Computed values

crystal & space group & case & method & remark & highest Γ-point phonon frequency [cm⁻¹] & expt. \\
\hline
PdMgSrGe2 & I-4m2, No. 119 & +3% shear strain between [100] and [001] & DFT-PBEsol & without LO-TO splitting & 283 & - \\
AgYP & P-6m2, No. 187 & - & optPBE-vdW & without LO-TO splitting & 290 & - \\
Sn2SiSe6 & R-3 & - & DFT (LDA) & without LO-TO splitting & 361 & - \\
Ag3ZrY2 & P-3m1, No. 164 & - & PET-OMat-S (machine-learned potential) & without LO-TO splitting & 145 & - \\
Ag2GaBO4 & I-4 & +0.75% biaxial strain in the (001) plane & DFT-HSE06 & without LO-TO splitting & 886 & - \\
BiSrSe3 & C2/m, No. 12 & - & DFT-r2SCAN & without LO-TO splitting & 225 & - \\
Sr2SbSnAs & P21/m, No. 11 & - & DFT-r2SCAN & without LO-TO splitting & 194 & - \\
Cd2Ag2Ba3As4 & P-3m1, No. 164 & - & MACE-MPA-0 (machine-learned potential) & without LO-TO splitting & 155 & - \\
MgHg3ZnTe5 & R3m & - & DFT-r2SCAN & without LO-TO splitting & 265 & - \\
PtRuO4 & Cmmm, No. 65 & - & DFT-HSE06 & doubtful: the run may have ended in a false, metastable or unconverged electronic or spin state; without LO-TO splitting & 776 & - \\
InAl2P2As & I-4m2 & - & PET-OMAD-S (machine-learned potential) & without LO-TO splitting & 413 & - \\
Na2GeBr4 & Cmmm, No. 65 & - & MACE-MPA-0 (machine-learned potential) & without LO-TO splitting & 188 & - \\
GeS2 & P3121, No. 152 & - & DFT-r2SCAN & without LO-TO splitting & 408 & - \\
Ca3GeO & Imma, No. 74 & +1.5% biaxial strain in the (001) plane & DFT-r2SCAN & without LO-TO splitting & 381 & - \\
SnNi3N & Pm-3m, No. 221 & +3% biaxial strain in the (111) plane & DFT-HSE06 & without LO-TO splitting & 516 & - \\
SnCuAu2 & R3m, No. 160 & - & DFT-HSE06 & without LO-TO splitting & 171 & - \\
L12 Rh3V & - & +2.4% uniaxial strain along [001] & PET-MAD-S 1.6 (machine-learned potential) & without LO-TO splitting & 234 & - \\
Al2RhTi & P4/mmm, No. 123 & - & PET-OMAD-S (machine-learned potential) & without LO-TO splitting & 335 & - \\
GaCo4Y & F-43m, No. 216 & -3% uniaxial strain along [001] & DFT-r2SCAN & without LO-TO splitting & 292 & - \\
V3NbTa & Cm, No. 8 & at 6 GPa & DFT-PBEsol & without LO-TO splitting & 241 & - \\
CuNaC2 & P4/mmm, No. 123 & -0.5% uniaxial strain along [100] & DFT-PBEsol & without LO-TO splitting & 1967 & - \\
TiNbSi & I4mm & - & MACE-MPA-0 (machine-learned potential) & without LO-TO splitting & 279 & - \\
thortveitite-type Sc2Ge2O7 & C2/m & - & DFT-r2SCAN & without LO-TO splitting & 1032 & - \\
PtLa2Ba & R3m, No. 160 & - & DFT-r2SCAN & without LO-TO splitting & 122 & - \\
SrSi2-type BaSi2 & - & +2% biaxial strain in the (111) plane, other dimensions held & DFT (LDA) & without LO-TO splitting & 356 & BaSi2 (orthorhombic, Pnma): highest zone-centre phonon = 486 cm⁻¹ (film, Raman microscopy) \\
AlKH2 & Cmcm, No. 63 & - & PET-OMat-S (machine-learned potential) & without LO-TO splitting & 1584 & - \\
PdSiS4 & C2/m, No. 12 & - & rVV10 & without LO-TO splitting & 418 & - \\
Al2B3P4As & R3m, No. 160 & - & SOGGA & without LO-TO splitting & 756 & - \\
Pt & P63/mmc, No. 194 & - & DFT-PBEsol & without LO-TO splitting & 190 & - \\
FeCo4Ni & P3m1 & - & DFT-PBEsol & without LO-TO splitting & 292 & - \\
PtVS3Te & P3m1, No. 156 & - & r²SCAN+rVV10 & without LO-TO splitting & 345 & - \\
Al3InPAs3 & Pmm2, No. 25 & at 8 GPa & DFT-r2SCAN & without LO-TO splitting & 458 & - \\